trigonal Rb$_2$ZrF$_6$ (rubidium hexafluorozirconate) (P$\bar{3}$m1, trigonal) by PBEsol, harmonic, on the crystal relaxed again in that (remark: without LO-TO splitting) -> ω$_{max}$(Γ) 569 1/cm
zinc-blende indium arsenide (F$\bar{4}$3m, cubic) by revPBE (remark: without LO-TO splitting) -> ω$_{max}$(Γ) 194 1/cm; vs experiment: highest zone-centre phonon = 221.8 cm⁻¹ (polycrystal, 295 K, micro-Raman)
alpha-molybdenum trioxide by PBE+U (remark: it relaxed far from the starting structure; without LO-TO splitting) -> ω$_{max}$(Γ) 1025 1/cm; vs experiment: highest zone-centre phonon = 994 cm⁻¹ (orthorhombic alpha, powder, micro-Raman)
spinel mercury chromium sulfide by MS2 (remark: without LO-TO splitting) -> ω$_{max}$(Γ) 385 1/cm
tetragonal RuO$_2$ (ruthenium dioxide) (P4$_2$/mnm, tetragonal) by PBE (remark: without LO-TO splitting) -> ω$_{max}$(Γ) 678 1/cm; vs experiment: highest zone-centre phonon = 715 cm⁻¹ (rutile, B2g, highest of Raman-active modes only, Raman scattering)
chalcopyrite silver gallium sulfide (I$\bar{4}$2d, tetragonal) by B3LYP (remark: without LO-TO splitting) -> ω$_{max}$(Γ) 342 1/cm; vs experiment: highest zone-centre phonon = 368.3 cm⁻¹ (E(TO) mode)
bismuthinite (bismuth sulfide) (Pnma, orthorhombic) by PET-OMAD, harmonic, on a structure that the potential relaxed and DFT didn't (remark: without LO-TO splitting) -> ω$_{max}$(Γ) 286 1/cm
monoclinic GaTe (C2/m) by AM05 (remark: it relaxed far from the starting structure; without LO-TO splitting) -> ω$_{max}$(Γ) 279 1/cm; vs experiment: highest zone-centre phonon = 283.8 cm⁻¹ (monoclinic, angle-resolved polarized Raman)
gamma-CuI (F-43m) by PBE0 (remark: without LO-TO splitting) -> ω$_{max}$(Γ) 123 1/cm; vs experiment: highest zone-centre phonon = 133.3 cm⁻¹ (zinc blende (gamma), single crystal, 10 K, first-order Raman scattering)
vanadium aluminum carbide MAX phase by vdW-DF3-opt2 (remark: without LO-TO splitting) -> ω$_{max}$(Γ) 707 1/cm
rock-salt strontium sulfide (Fm$\bar{3}$m, cubic) by AM05 (remark: without LO-TO splitting) -> ω$_{max}$(Γ) 177 1/cm; vs experiment: zone-centre TO phonon = 194 cm⁻¹ (NaCl type)
HT-lithium cobalt oxide by PET-OMat, harmonic, on a structure that the potential relaxed and DFT didn't (remark: without LO-TO splitting) -> ω$_{max}$(Γ) 566 1/cm; vs experiment: highest zone-centre phonon = 595 cm⁻¹ (rhombohedral layered, Raman spectroscopy)
alpha-potassium lutetium tungstate by revPBE (remark: without LO-TO splitting) -> ω$_{max}$(Γ) 902 1/cm
zincite (zinc oxide) by PBE (remark: without LO-TO splitting) -> ω$_{max}$(Γ) 509 1/cm; vs experiment: highest zone-centre phonon = 552 cm⁻¹ (the silent B1 mode, at 10 K, by inelastic neutron scattering, on a single crystal)
perovskite O$_3$TiY (Pnma, orthorhombic) by LDA (remark: without LO-TO splitting) -> ω$_{max}$(Γ) 589 1/cm; vs experiment: highest zone-centre phonon = 650 cm⁻¹ (single crystal, 80 K, polarized Raman scattering)
rock-salt CaS (Fm-3m) by PBE+D3 (remark: without LO-TO splitting) -> ω$_{max}$(Γ) 235 1/cm; vs experiment: highest zone-centre phonon = 229 cm⁻¹ (single crystal, infrared reflection)
zinc-blende GaP (F-43m) by r²SCAN+rVV10 (remark: without LO-TO splitting) -> ω$_{max}$(Γ) 363 1/cm; vs experiment: highest zone-centre phonon = 366 cm⁻¹ (300 K, infrared reflectivity)
monoclinic Ba$_2$CuO$_6$Te (C2/m, monoclinic) by PBEsol (remark: without LO-TO splitting) -> ω$_{max}$(Γ) 654 1/cm
monoclinic Bi$_2$Mo$_2$O$_9$ (P2$_1$/c, monoclinic) by PBE+D3 (remark: D3 may have made this false; without LO-TO splitting) -> ω$_{max}$(Γ) 897 1/cm
SbSeI (Pnma) by PBEsol, harmonic, on the crystal relaxed again in that (remark: without LO-TO splitting) -> ω$_{max}$(Γ) 207 1/cm; vs experiment: SbSeI (Pnma): highest zone-centre phonon = 206 cm⁻¹ (film, Raman scattering)
perovskite potassium copper fluoride (I4/mcm, tetragonal) by r²SCAN+U (remark: without LO-TO splitting) -> ω$_{max}$(Γ) 541 1/cm
rock-salt tin telluride by LDA (remark: without LO-TO splitting) -> ω$_{max}$(Γ) 34 1/cm; vs experiment: zone-centre TO phonon = 3.2 meV (rock salt, 4 K)
xenotime thulium phosphate by AM05 (remark: without LO-TO splitting) -> ω$_{max}$(Γ) 1050 1/cm; vs experiment: highest zone-centre phonon = 1065 cm⁻¹ (single crystal, 295 K, polarised Raman scattering)
Na2Ti3O7 (P21/m) by vdW-DF-cx (remark: without LO-TO splitting) -> ω$_{max}$(Γ) 888 1/cm